Computed values

compound & symmetry & functional & result & measured \\
\hline
MnW$_3$(PO$_4$)$_6$ & R3 & r²SCAN+U & n(Mn 3d) per atom summed over filled states 5.1; manganese 3d band centre (filled states only, valence band top at zero) -1.71 eV; n(W 5d) per atom summed over filled states 3.2; tungsten 5d band centre (filled states only, valence band top at zero) -6.62 eV; n(P 3p) per atom summed over filled states 1.0; phosphorus 3p band centre (filled states only, valence band top at zero) -7.24 eV & - \\
Sr$_2$Ca$_8$Zn & C2/m & r2SCAN meta-GGA & average volume per atom 42 Å3/atom & - \\
LiVO(CO3) & P21/c & r²SCAN+U shifted to the HSE06 gap & static refractive index n(0) 1.86; optical dielectric constant 3.45; real part of the complex refractive index at 589 nm 1.92; optical birefringence (λ → ∞) 0.107; optical birefringence at 589 nm 0.103; V-number 14 & - \\
HfZrAl & P63/mmc & r2SCAN meta-GGA & absorptive part of the interband relative permittivity at 0.5 eV 23; absorptive part of the interband relative permittivity at 0.75 eV 21; absorptive part of the interband relative permittivity at 1 eV 31; absorptive part of the interband relative permittivity at 1.25 eV 25; absorptive part of the interband relative permittivity at 1.5 eV 24; absorptive part of the interband relative permittivity at 2 eV 19 & - \\
Tl2BeSnTe4 & I-42m & r²SCAN+rVV10 & average Tl Bader charge 0.49 e; average Be Bader charge 1.53 e; average Sn Bader charge 0.80 e; average Te Bader charge -0.83 e & - \\
LaGa4Am3O12 & Pm & r2SCAN meta-GGA & saturation magnetization 0.91 T & - \\
YAgF$_4$ & I4$_1$md & r2SCAN meta-GGA & average Ag Bader charge 0.79 e; average Y Bader charge 2.40 e; average F Bader charge -0.80 e & - \\
Y$_4$GePTe$_2$ & P2/m & r²SCAN+rVV10 & electronic density of states at the Fermi level N(E$_F$) 0.27 per eV per atom & - \\
belloite (Cu(OH)Cl) & - & r²SCAN+rVV10 & bandgap pressure coefficient α$_P$ 9.2 meV/GPa; calculated bandgap volume deformation potential α$_V$ -0.46 eV; calculated direct-gap volume deformation potential a$_V$ -0.68 eV; slope of ln(magnetic moment) vs. ln(volume) 0.10; bulk modulus under hydrostatic loading 50.3 GPa & bulk modulus 49.2 GPa (monoclinic Phase-I, powder, 300 K, high-pressure synchrotron XRD) \\
CuNi$_6$S$_8$ & R$\bar{3}$ & r2SCAN meta-GGA & average nickel spin moment with its induced spin polarisation included 0.40 μ_B & - \\
ScRu$_2$In & P4/mmm & r2SCAN meta-GGA & average volume per atom 16 Å3/atom & - \\
YAgGa3 & I4mm & r2SCAN meta-GGA & absorptive part of the interband relative permittivity at 0.5 eV 15; absorptive part of the interband relative permittivity at 0.75 eV 39; absorptive part of the interband relative permittivity at 1 eV 59; absorptive part of the interband relative permittivity at 1.25 eV 26; absorptive part of the interband relative permittivity at 1.5 eV 30; absorptive part of the interband relative permittivity at 2 eV 35 & - \\